First-principles data

Tl2Te (#15)
functional: r²SCAN+D4
a-axis length: 15.905 Å
length of lattice vector b: 9.065 Å
unit cell dimension c: 31.564 Å
angle between the a and c axes: 100.29 deg

Cs2CdGe3S8 (#19)
functional: PBE
a-axis length: 7.574 Å
length of lattice vector b: 13.643 Å
unit cell dimension c: 17.353 Å
experiment: a = 7.419, b = 12.51, c = 17.084 Å (293 K, diffraction, on the paper's own axes)

tetragonal BaC2
functional: revPBE
a-axis length: 4.449 Å
unit cell dimension c: 7.283 Å
experiment: a = 4.41 Å (tI6)

dolerophanite (Cu2O(SO4))
functional: r²SCAN
a-axis length: 9.350 Å
length of lattice vector b: 6.299 Å
unit cell dimension c: 7.659 Å
angle between the a and c axes: 122.53 deg
experiment: a = 9.37, b = 6.319, c = 7.639 Å (on the paper's own axes)

CsCl-type PdAl
functional: r²SCAN+D4
a-axis length: 3.042 Å
experiment: a = 3.049 Å (CsCl type, phase stable above 1128 K)

antifluorite Mg2Ge (Fm-3m)
functional: LAK
a-axis length: 6.384 Å
experiment: a = 6.39 Å

monoclinic SrAl2O4
functional: revPBE+D3
a-axis length: 5.192 Å
length of lattice vector b: 8.826 Å
unit cell dimension c: 8.429 Å
angle between the a and c axes: 93.59 deg
experiment: a = 8.444, b = 8.822, c = 5.16 Å (298 K, powder diffraction, on the paper's own axes)

skutterudite RhAs3
functional: BLYP
a-axis length: 8.740 Å
experiment: a = 8.451 Å (skutterudite, 298 K)

rock-salt SrO (#225)
functional: rev-vdW-DF2
a-axis length: 5.154 Å
experiment: a = 5.14 Å (rock salt, 298 K)

LaV2Al20 (#227)
functional: r²SCANh
a-axis length: 14.466 Å
experiment: a = 14.622 Å (diffraction)

pyrite-type SiP2
functional: r²SCAN+D3
a-axis length: 5.692 Å
experiment: a = 5.691 Å (diffraction)

HfAu2 (#139)
functional: r²SCAN
a-axis length: 3.552 Å
unit cell dimension c: 8.719 Å
experiment: a = 3.527, c = 8.663 Å (MoSi2 type)